Computed values

tetragonal TaPt<sub>6</sub>Ge [P4/mmm]
functional: HSE
atomic volume: 15.4 Å3/atom

beta-cesium lead bromide, uniaxial strain ∥ [001]: -2%
functional: B3LYP
calculated minimum direct band gap: 3.183 eV

tetragonal Au<sub>2</sub>HgGeS<sub>4</sub> [I-42m]
functional: vdW-DF
atomic volume: 25.1 Å3/atom

SrPbPCl [Pmm2]
functional: rVV10
calculated band gap: 0.32 eV

Cu3AsS4 [P-43m], -0.8% biaxial strain in the (001) plane
functional: r²SCAN
atomic volume: 18.1 Å3/atom
experiment: unstrained Cu3AsS4 (Pmn21): volume = 18.46 Å³/atom (diffraction)

tetragonal CsRb<sub>2</sub>TcO<sub>4</sub> [I-4]
functional: r2SCAN-L
enthalpy of formation: -1.69 eV atom⁻¹

rhombohedral CoSc<sub>2</sub>O [R-3m]
functional: HSE
density of electronic states g(E) within roughly 0.2 eV on either side of the Fermi level: 0.474 states/eV per atom
average v<sub>F</sub>: 4.347 10⁵ m/s

tetragonal silver lanthanum tungstate [I-4], uniaxial strain ∥ [110]: +1.5%
functional: HSE
calculated minimum direct band gap: 4.742 eV
strain energy per atom: 0.704 meV per atom
tension-positive uniaxial stress: 1.174 GPa